First-principles data

SiGe [P3m1], at 3 GPa by DFT (PBEsol) (remark: without LO-TO splitting) → highest Γ-point phonon frequency 495 1/cm [measured: Si0.5Ge0.5 (diamond-type random alloy, Fd-3m): highest zone-centre phonon 490 cm⁻¹ (film, 300 K, Raman scattering)]
Pb1 S1 Se1 Zn1 [No. 187] by PET-OMAD-S (machine-learned potential) (remark: doubtful: it includes the strain energy of another functional's geometry) → formation energy from the elements -0.27 eV per atom
ordered Zn0.25Cd0.75O [No. 215], -0.5% biaxial strain parallel to (001) by r2SCAN+rVV10 → cell volume per atom 14.8 Å³/atom
C1 Ge7 [No. 12], +2.25% biaxial strain parallel to (001) by PET-OMAD-S (machine-learned potential) → cell volume per atom 20.3 Å³/atom
HgZnTe2 [P-4m2], +1.5% biaxial strain in the (110) plane by DFT (PBE) → cell volume per atom 33.4 Å³/atom
TiMoCS [P-6m2] by DFT (PBE) → formation energy from the elements -0.79 eV per atom
Pb2ZrTiO6 [Pmm2] by DFT (PBE) → formation energy from the elements -2.40 eV per atom
CsKPdF6 [F-43m], on the lattice of CsKNiF6 by HSEsol → computed band-gap energy 4.36 eV
Cu1 K5 Se3 [No. 189] by SevenNet-l3i5 (machine-learned potential) → cell volume per atom 35.6 Å³/atom
Ni3 Sb1 [No. 221] by SevenNet-0 (machine-learned potential) → cell volume per atom 12.9 Å³/atom [measured: Ni3 Sb1 (Pmmn): volume 13.02 Å³/atom (diffraction)]
In3AlN4 [P3m1] by DFT (PBEsol) → crystal density 6.243 g cm⁻³, average nearest-neighbor distance 2.051 Å, lattice parameter along the a axis 3.425 Å, c-axis length 11.19 Å, average distance from the N site to its 4 nearest neighbors 2.100 Å
zinc blende ZnS [No. 216], uniaxial [110] strain of -0.5% by Stillinger-Weber (force field) → strain-induced change in total energy 0.098 meV atom⁻¹, uniaxial stress (tension positive) -0.323 GPa
Be1 O1 [No. 216] by DFT (PBE) → cell volume per atom 7.0 Å³/atom [measured: Be1 O1 (P63mc): volume 6.90 Å³/atom (diffraction)]
Al3 B5 N8 [No. 44], under an applied pressure of 3 GPa by optB88-vdW → cell volume per atom 8.8 Å³/atom
Ba2 O6 Pb1 Sn1 [No. 123], uniaxial [100] strain of +0.75% by MACE-MPA-0 (machine-learned potential) → strain-induced change in total energy 0.441 meV atom⁻¹, uniaxial stress (tension positive) 1.209 GPa
YAlO3 [R-3c] by DFT (PBEsol) (remark: without LO-TO splitting) → highest Γ-point phonon frequency 763 1/cm
La5 O9 Y1 [No. 146] by SevenNet-l3i5+D3(BJ) (machine-learned potential) → cell volume per atom 15.8 Å³/atom
kesterite Cu2ZnSnSe4 [No. 82], (001) in-plane biaxial strain of +1.5%, no out-of-plane cell relaxation by r2SCAN meta-GGA → computed band-gap energy 0.00 eV [measured: unstrained Cu2ZnSnSe4 (I-4): band gap 1.0 eV]
Mn1 O1 [No. 119], +0.75% biaxial strain parallel to (001) by SevenNet-0 (machine-learned potential) (remark: doubtful: it relaxed to a cell whose proportions differ from the given one's by over 8%) → cell volume per atom 14.3 Å³/atom [measured: unstrained Mn1 O1 (Fm-3m): volume 10.98 Å³/atom (diffraction)]
S4 Ta1 W1 [No. 8], uniaxial [100] strain of +2.4% by PBE+D3(BJ) → cell volume per atom 18.3 Å³/atom
vacancy-ordered double perovskite Rb2SnCl6, uniaxial [110] strain of +3% by r2SCAN meta-GGA → computed band-gap energy 3.03 eV [measured: unstrained Rb2SnCl6 (Fm-3m): optical gap 4.42 eV (powder, diffuse reflectance)]
N1 Zr1 [No. 194], uniaxial [0001] strain of +0.5% by r2SCAN meta-GGA → density of electronic states g(E) within roughly 0.2 eV on either side of the Fermi level 0.270 states/eV per atom, strain-induced change in total energy 0.510 meV atom⁻¹, uniaxial stress (tension positive) 2.600 GPa
NaCl-type RbBr by r2SCAN meta-GGA → formation energy from the elements -2.09 eV per atom [measured: formation enthalpy -394.6 kJ/mol (cubic, 298 K)]
B33 HfPt by r2SCAN meta-GGA → crystal density 16.73 g cm⁻³, average nearest-neighbor distance 2.730 Å, lattice parameter along the a axis 3.374 Å, lattice parameter b 10.31 Å, c-axis length 4.265 Å, average distance from the Pt site to its 11 nearest neighbors 2.926 Å